{"compound": "Al2Y", "space_group": "P6/mmm", "system": "+2% biaxial strain in the (0001) plane", "method": "MACE-MPA-0 (machine-learned potential)", "volume [Å³ per atom]": 21.4}
{"compound": "TaNbPd10", "space_group": "C2/m", "method": "PBEsol", "volume [Å³ per atom]": 14.9}
{"compound": "BeAl2Te3Se", "space_group": "P1", "system": "+1.5% uniaxial strain along [100]", "method": "PET-MAD-S 1.6 (machine-learned potential)", "volume [Å³ per atom]": 27.6}
{"compound": "GaNi2V", "space_group": "Fm-3m", "method": "PBEsol", "volume [Å³ per atom]": 11.7, "expt.": "volume 12.23 Å³/atom (diffraction)"}
{"compound": "CdMg2O3", "space_group": "P-6m2", "method": "MACE-MPA-0 (machine-learned potential)", "volume [Å³ per atom]": 13.2}
{"compound": "HfPbPd", "space_group": "F-43m", "method": "rSCAN", "volume [Å³ per atom]": 21.9}
{"compound": "Cu4Pt", "space_group": "I4/m", "method": "MS-B86bl", "volume [Å³ per atom]": 12.2}
{"compound": "Rh2Ni2Mg3In", "space_group": "Fmmm", "method": "r2SCAN+rVV10", "volume [Å³ per atom]": 14.5}
{"compound": "BaCaGa2Zn2", "space_group": "P-3m1", "method": "PET-OMat-S (machine-learned potential)", "volume [Å³ per atom]": 25.0}
{"compound": "HfMoSe2Te2", "space_group": "P-3m1", "method": "SCAN+rVV10", "volume [Å³ per atom]": 24.9}
{"compound": "CdPt4", "space_group": "R-3m", "method": "r2SCAN+D3(BJ)-ATM", "volume [Å³ per atom]": 15.8}
{"compound": "HfN3VZr", "space_group": "P6_3mc", "method": "r2SCAN", "volume [Å³ per atom]": 10.8}
{"compound": "InLiMn2Sn2", "space_group": "Imma", "method": "MACE-MPA-0 (machine-learned potential)", "volume [Å³ per atom]": 20.7}
{"compound": "B1 SeSr", "method": "MS0", "volume [Å³ per atom]": 31.2, "expt.": "volume 30.23 Å³/atom (diffraction)"}
{"compound": "D03 Fe3Ge", "system": "-1.2% uniaxial strain along [111]", "method": "r2SCAN", "volume [Å³ per atom]": 11.8, "expt.": "unstrained Fe3Ge (P63/mmc): volume 12.21 Å³/atom (diffraction)"}
{"compound": "Li2TlGaTe4", "space_group": "I-4", "method": "r2SCAN", "volume [Å³ per atom]": 32.3}